DFT results

Q: What does rev-vdW-DF2 give for Ge2SbGaTe5 [P3m1] (-2.4% biaxial strain in the (0001) plane)?
A: The mean in-plane stress, positive in tension is -1.841 GPa.

Q: What does PBE+D3(BJ) give for WVS3Te [Pmn2_1]?
A: The theoretical band gap is 0.00 eV.

Q: What does PBE give for Ba2SrZr2SnO9 [P3m1]?
A: The mean electron mass is 0.83 electron masses.

Q: What does SCAN give for Li2AgIn [F-43m]?
A: The theoretical band gap is 0.00 eV.

Task: estimate the SevenNet-0 (machine-learned potential) result for TaNb3W4Mo4 [Cm].
Answer: volume 16.7 Å³ per atom

Q: What does PBEsol give for Sr2HfTiO6 [P4/mmm] (+1% [100] uniaxial strain)?
A: The lattice constant c is 4.012 Å, the density is 6.432 g/cm³, the mean distance to the nearest neighbour is 2.138 Å, the shortest distance from Ti to its first shell of neighbours is 1.948 Å, the longest distance from Ti to its first shell of neighbours is 2.006 Å and the mean transverse strain is -0.252 %.

Q: What does PBE give for AgIn2 [R3m]?
A: The lattice constant a is 3.454 Å, the lattice constant c is 20.80 Å, the density is 7.822 g/cm³, the mean distance to the nearest neighbour is 2.962 Å, the shortest distance from In to its first shell of neighbours is 2.959 Å and the longest distance from In to its first shell of neighbours is 3.454 Å.

Q: What does PBE0+D3(BJ) give for Sr2ZrTiO6 [I4/m]?
A: The theoretical smallest direct gap is 5.050 eV.

Task: estimate the PET-OMat-S (machine-learned potential) result for SrFeRu2O6 [Fm-3m].
Answer: lowest optical phonon at the zone centre (negative if imaginary) -305.2 cm⁻¹

Task: estimate the revTPSS result for InGaPSb [R3m].
Answer: density of states within about 0.2 eV of the Fermi level 0.149 states/eV per atom

Task: estimate the SevenNet-l3i5 (machine-learned potential) result for hcp aluminum [P6_3/mmc] (biaxially strained by -2.4% in the (0001) plane, cell otherwise fixed).
Answer: energy relative to the unstrained cell 12.68 meV/atom and mean in-plane stress, positive in tension -5.536 GPa

Q: What does LDA give for TlInN2 [Cm] (shear strain of +1.5% between the [001] and [010] directions)?
A: The energy relative to the unstrained cell is 0.508 meV/atom and the shear stress is 0.675 GPa.

Q: What does PBE give for BaSrSi4 [P-3m1]?
A: The bulk modulus is 53 GPa.

Task: estimate the LDA result for ScCdInO4 [R3m].
Answer: mean electron mass 0.25 electron masses

Task: estimate the PBEsol result for enargite-type copper selenophosphate (-0.5% (100) biaxial strain).
Answer: energy relative to the unstrained cell 0.433 meV/atom and mean in-plane stress, positive in tension -0.638 GPa

Task: estimate the r2SCAN result for a sheet of SnPtS4 (uniaxial strain of +1% parallel to the shortest primitive vector).
Answer: transverse strain in the plane -0.209 %

Task: estimate the rigid-ion Morse (force field) result for SnSi3O8 [P2/m] (+0.75% [001] uniaxial strain).
Answer: volume 9.2 Å³ per atom

Q: What does HSE06@PBE give for Cd4Zn2SeS5 [P3m1]?
A: The theoretical band gap is 1.60 eV.

Task: estimate the Stillinger-Weber (force field) result for Zn4S3Se [P3m1] (remark: without LO-TO splitting).
Answer: top optical phonon 465 cm⁻¹

Task: estimate the rigid-ion Morse (force field) result for MgZn2O3 [Imm2].
Answer: energy relative to the Cm structure -0.56 meV/atom

Task: estimate the HSE06@PBE result for YGaAl4N6 [Cm] (biaxially strained by +4.5% in the (100) plane, cell otherwise fixed).
Answer: theoretical band gap 3.32 eV

Q: What does RPBE give for bcc indium?
A: The density of states at the Fermi level is 0.515 states/eV per atom.

Q: What does PBE give for Pb2CdAs2 [Cmc2_1]?
A: The volume is 28.6 Å³ per atom.

Task: estimate the PBE+D3(BJ) result for Sb4O3S3 [C2].
Answer: bulk modulus 17 GPa

Task: estimate the SevenNet-l3i5 (machine-learned potential) result for In2PSb [P3m1].
Answer: energy of formation -0.13 eV per atom

Task: estimate the PW91 result for TiZn2 [I4/mmm] (remark: doubtful: it includes the strain energy of another functional's geometry).
Answer: energy relative to the P63/mmc structure -17.20 meV/atom

Task: estimate the PET-MAD-S 1.6 (machine-learned potential) result for cadmium thioaluminate [I-4].
Answer: energy of formation -1.19 eV per atom

Q: What does optB88-vdW give for Ga3B3N4P2 [P3m1] (remark: doubtful: it includes the strain energy of another functional's geometry)?
A: The energy of formation is 0.04 eV per atom.

Task: estimate the PBE result for CuPt-ordered InGaP2 [R3m] (-1% biaxial strain in the (0001) plane).
Answer: lattice constant a 4.013 Å, lattice constant c 20.03 Å, density 4.397 g/cm³, mean distance to the nearest neighbour 2.425 Å, shortest distance from Ga to its first shell of neighbours 2.375 Å and longest distance from Ga to its first shell of neighbours 2.436 Å

Task: estimate the PBE result for RuRh [P2/m].
Answer: lattice constant a 6.399 Å, lattice constant b 2.722 Å, lattice constant c 6.413 Å, density 12.17 g/cm³, mean distance to the nearest neighbour 2.633 Å and β of the conventional cell 94.84 °

Q: What does PBEsol give for HInO2 [Pmn21] (+1.5% uniaxial strain along [001])?
A: The volume is 10.0 Å³ per atom.
When unstrained HInO2 (Pmn21) is measured, the volume is 9.80 Å³/atom (diffraction).

Q: What does PBEsol give for Au4GaSb [R3]?
A: The density is 14.24 g/cm³, the mean distance to the nearest neighbour is 2.773 Å, the lattice constant a is 5.495 Å, the lattice constant c is 13.10 Å and the mean distance from the Sb site to its 12 nearest neighbours is 3.099 Å.